AgAlTe₂ in I4̄2d / DFT (PBE) / unit cell dimension a 6.409 Å / lattice parameter c 12.24 Å / crystallographic density Dx 5.152 g/cm³ / average distance from each atom to its closest neighbor 2.699 Å / minimum distance from Te to its nearest neighbors 2.661 Å / largest Te–ligand distance in the first coordination shell 2.812 Å; vs measured: a = 6.309, c = 11.85 Å (chalcopyrite, 298 K)
Fe₄Ni in C2/m, (100) biaxial strain, ε = +1.5% / DFT (PBE) / unit cell dimension a 8.503 Å / unit-cell parameter b 2.509 Å / lattice parameter c 6.354 Å / crystallographic density Dx 7.958 g/cm³ / average distance from each atom to its closest neighbor 2.498 Å / minimum distance from Fe to its nearest neighbors 2.491 Å
ZrO₂ in Pca2₁, ε_[010] = +1.5%, uniaxial / DFT (PBE) / unit cell dimension a 5.301 Å / unit-cell parameter b 5.179 Å / lattice parameter c 5.111 Å / crystallographic density Dx 5.832 g/cm³ / average distance from each atom to its closest neighbor 2.089 Å / minimum distance from Zr to its nearest neighbors 2.060 Å; vs measured: ZrO2 (Pca21): a = 5.26, b = 5.068, c = 5.077 Å (diffraction, on the paper's own axes); unstrained ZrO2 (baddeleyite, P21/c): density 5.7 g/cm³ (specific gravity)
rhombohedral BaTiO3 in R3m / DFT (PBEsol) / unit cell dimension a 5.635 Å / lattice parameter c 6.923 Å / crystallographic density Dx 6.102 g/cm³ / average distance from each atom to its closest neighbor 2.064 Å; vs measured: a = 5.655, c = 6.953 Å (diffraction); BaTiO3 (tetragonal, P4mm): density 6000 kg/m³
ordered Sc₀.₄In₀.₄Ga₀.₂N in R3m, (0001) biaxial strain, ε = -1% / DFT (PBEsol) / unit cell dimension a 3.157 Å / lattice parameter c 38.92 Å / crystallographic density Dx 6.811 g/cm³ / average distance from each atom to its closest neighbor 2.220 Å / minimum distance from N to its nearest neighbors 2.161 Å / largest N–ligand distance in the first coordination shell 2.307 Å
YSc₂Al₂N₅ in Cm / DFT (PBE) / unit cell dimension a 10.44 Å / unit-cell parameter b 3.147 Å / lattice parameter c 7.747 Å / crystallographic density Dx 4.531 g/cm³ / average distance from each atom to its closest neighbor 2.111 Å / lattice parameter β (conventional cell) 119.3 degrees
Ba₂LaTaO₆ in R3̄ / DFT (PBEsol) / unit cell dimension a 6.137 Å / lattice parameter c 14.70 Å / crystallographic density Dx 7.175 g/cm³ / average distance from each atom to its closest neighbor 2.179 Å
Ta₃W₂C₅ in I4/mmm, at 2 gigapascals / DFT (PBE) / unit cell dimension a 3.131 Å / lattice parameter c 22.20 Å / crystallographic density Dx 14.82 g/cm³ / average distance from each atom to its closest neighbor 2.204 Å / minimum distance from Ta to its nearest neighbors 2.192 Å / largest Ta–ligand distance in the first coordination shell 2.256 Å
Sc₂SeTe₂, 2D form / DFT (PBE) / unit cell dimension a 4.011 Å / average distance from each atom to its closest neighbor 2.840 Å / geometric thickness (center to center of the outermost atoms) 6.675 Å
Co₄Hf₄Si₇ in I4/mmm / DFT (PBE) / unit cell dimension a 12.86 Å / lattice parameter c 5.044 Å; vs measured: a = 12.73, c = 5.02 Å (Co4Zr4Ge7 type)
Ta₂O₅ in I4/mmm / DFT (PBEsol) / unit cell dimension a 5.252 Å / lattice parameter c 9.590 Å / crystallographic density Dx 5.548 g/cm³ / average distance from each atom to its closest neighbor 1.909 Å; vs measured: Ta2O5 (orthorhombic): density 8.02 g/cm³ (theoretical density)
CoFe in Cmmm, at 6 gigapascals / DFT (PBEsol) / unit cell dimension a 2.764 Å / unit-cell parameter b 3.958 Å / lattice parameter c 3.926 Å / crystallographic density Dx 8.875 g/cm³ / average distance from each atom to its closest neighbor 2.401 Å; vs measured: CoFe (wairauite, Pm-3m) at ambient pressure: density 8.2 g/cm³
Mg₇V in I4/mmm, (110) biaxial strain, ε = +2.4% / DFT (PBE) / unit cell dimension a 6.259 Å / lattice parameter c 8.923 Å / crystallographic density Dx 2.103 g/cm³ / average distance from each atom to its closest neighbor 3.099 Å / minimum distance from Mg to its nearest neighbors 3.099 Å / largest Mg–ligand distance in the first coordination shell 3.185 Å
AgZnN in P6₃/mmc / DFT (PBEsol) / unit cell dimension a 3.359 Å / lattice parameter c 8.087 Å / crystallographic density Dx 7.871 g/cm³ / average distance from each atom to its closest neighbor 2.227 Å
Nd₂ZnTiO₆ in P4/mmm, at 10 gigapascals / DFT (PBEsol) / unit cell dimension a 3.788 Å / lattice parameter c 7.736 Å / crystallographic density Dx 7.444 g/cm³ / average distance from each atom to its closest neighbor 2.028 Å / minimum distance from Zn to its nearest neighbors 1.894 Å / largest Zn–ligand distance in the first coordination shell 1.994 Å
ordered Ge₀.₇₅Si₀.₂₅ in C2/m, ε_[001] = +3%, uniaxial / DFT (LDA) / unit cell dimension a 12.97 Å / unit-cell parameter b 3.906 Å / lattice parameter c 7.010 Å / crystallographic density Dx 4.669 g/cm³ / average distance from each atom to its closest neighbor 2.406 Å / minimum distance from Si to its nearest neighbors 2.377 Å